{"formula": "spinel CdAl2O4", "case": "(100) face", "xc": "r2SCAN meta-GGA", "remark": "may be polar", "surface energy γ [J m⁻²]": 1.84}
{"formula": "MoRuIrB6", "sg": "Ama2", "xc": "r2SCAN meta-GGA", "ΔE_f [eV atom⁻¹]": -0.32}
{"formula": "BeSiS3", "sg": "#136", "xc": "r2SCAN+rVV10", "ΔE_f [eV atom⁻¹]": -0.93}
{"formula": "TlYS2", "sg": "P63/mmc", "xc": "r2SCAN meta-GGA", "net magnetization [Bohr magnetons per atom]": 0.00}
{"formula": "Ca3InTe4", "sg": "#221", "case": "(310) face", "xc": "r2SCAN meta-GGA", "surface energy γ [J m⁻²]": 0.42}
{"formula": "CaZn3O4", "sg": "#31", "xc": "r2SCAN meta-GGA", "volume per atom [Å^3/atom]": 13.0}
{"formula": "Pt3Ge2", "sg": "#63", "xc": "r2SCAN meta-GGA", "elastic shear modulus [GPa]": 54, "elastic modulus (E) [GPa]": 149}
{"formula": "BaC2O5", "sg": "Pna21", "xc": "HSE06 hybrid DFT", "remark": "without LO-TO splitting", "highest Γ-point phonon frequency [cm⁻¹]": 1851}
{"formula": "ErMg2Hg3", "sg": "#164", "case": "(10-10) face", "xc": "DFT-LDA", "vacuum work function [eV]": 4.08}
{"formula": "Mo4ReSi3", "sg": "#140", "xc": "r2SCAN meta-GGA", "volume per atom [Å^3/atom]": 14.1}
{"formula": "HgPbSb", "sg": "#187", "xc": "r2SCAN+rVV10", "ΔE_f [eV atom⁻¹]": 0.07}
{"formula": "MgZn3N2I2", "sg": "#61", "case": "(010) face", "xc": "r2SCAN+rVV10", "surface energy γ [J m⁻²]": 0.59}
{"formula": "Li2MgSe2", "sg": "P-3m1", "xc": "r2SCAN+rVV10", "elastic shear modulus [GPa]": 30, "elastic modulus (E) [GPa]": 76}
{"formula": "Ti2O2N", "sg": "#15", "xc": "r2SCAN meta-GGA", "volume per atom [Å^3/atom]": 10.7}
{"formula": "Cs4Hf2OF12", "sg": "#1", "xc": "r2SCAN+rVV10", "volume per atom [Å^3/atom]": 18.6}
{"formula": "NiSeS", "sg": "#216", "xc": "r2SCAN+rVV10", "ΔE_f [eV atom⁻¹]": -0.33}
{"formula": "Ca2In2O5", "sg": "#63", "xc": "HSE06 hybrid DFT", "calculated bandgap [eV]": 3.92}
{"formula": "MgIn3AsSe4", "sg": "#160", "xc": "r2SCAN+rVV10", "frequency of the lowest Γ-point optical mode [cm⁻¹]": 37, "maximum zone-center phonon frequency with LO-TO splitting [cm⁻¹]": 310, "largest principal static dielectric constant": 9.0}
{"formula": "AlSnF5", "sg": "#14", "xc": "r2SCAN meta-GGA", "bulk modulus K [GPa]": 27}
{"formula": "Ba2MgTaO6", "sg": "#225", "xc": "r2SCAN+rVV10", "mass per unit volume [g/cm3]": 7.02, "decomposition energy (negative if stable) [meV per atom]": 77, "energy of cohesion [eV atom⁻¹]": 6.26, "Fermi-level density of states [per eV per atom]": 0.48}
{"formula": "Na2Cd3Si3O10", "sg": "#15", "xc": "r2SCAN meta-GGA", "volume per atom [Å^3/atom]": 12.8, "measured": "volume 12.45 Å³/atom (diffraction)"}
{"formula": "SrCo(SO4)2", "sg": "R-3", "xc": "r2SCAN+U", "mass per unit volume [g/cm3]": 3.99, "decomposition energy (negative if stable) [meV per atom]": 24}
{"formula": "CaSc4B4ON2", "sg": "#164", "case": "spin-orbit: if heavy", "xc": "r2SCAN meta-GGA", "phonon-limited resistivity at room temperature along the most conductive direction (r2SCAN, with any spin-orbit correction) [uOhm cm]": 28.41, "ratio of worst-direction to best-direction resistivity in r2SCAN, after any SOC correction": 333.58, "Ziman resistivity ρ_e-ph at T = 77 K (r²SCAN plus SOC correction, if any) [uOhm cm]": 1.55, "relative increase in electron-phonon resistivity with temperature at room temperature in r²SCAN (spin-orbit correction included, if any) [% per K]": 0.499, "electron Drude lifetime τ_D at room temperature from r2SCAN, with spin–orbit correction if any [fs]": 16.8, "Drude plasma frequency from r2SCAN, SOC-corrected where applicable [eV]": 2.61}
{"formula": "rhombohedral As2Te3", "case": "temperature: 300", "xc": "Boltzmann equation in r2SCAN+rVV10", "mean relative spectral width of the phonon modes at room temperature from Boltzmann transport theory at the r²SCAN level [%]": 37.88}
{"formula": "NiIrSi", "sg": "F-43m", "xc": "r2SCAN meta-GGA", "increase in Raman shift of the highest-energy Raman-allowed mode under a linear compression of 1% [cm⁻¹]": 21.8}
{"formula": "V3P5", "sg": "#8", "xc": "r2SCAN meta-GGA", "bulk modulus K [GPa]": 161}
{"formula": "double perovskite Ba2MgMoO6", "xc": "r2SCAN+U", "bulk modulus K [GPa]": 134}
{"formula": "β-Ge3N4", "sg": "#176", "xc": "HSE06 hybrid DFT", "calculated direct band gap [eV]": 3.70}
{"formula": "Ba2OS", "sg": "#59", "xc": "r2SCAN+rVV10", "elastic shear modulus [GPa]": 20, "elastic modulus (E) [GPa]": 53}
{"formula": "Mn2V3F10", "sg": "#12", "xc": "r2SCAN+U", "mass per unit volume [g/cm3]": 3.91}
{"formula": "HfNiGe", "sg": "#216", "case": "(111) face, ISPIN = 1", "xc": "r2SCAN meta-GGA", "surface energy γ [J m⁻²]": 2.15}
{"formula": "MgNiTiO(PO4)2", "sg": "#62", "xc": "r2SCAN+U", "remark": "the magnetic order is undecided", "maximum local magnetic moment [μ_B]": 1.72, "μ_0M [T]": 0.14, "energy change from FM to the most stable non-FM ordering [meV per magnetic atom]": 0.0}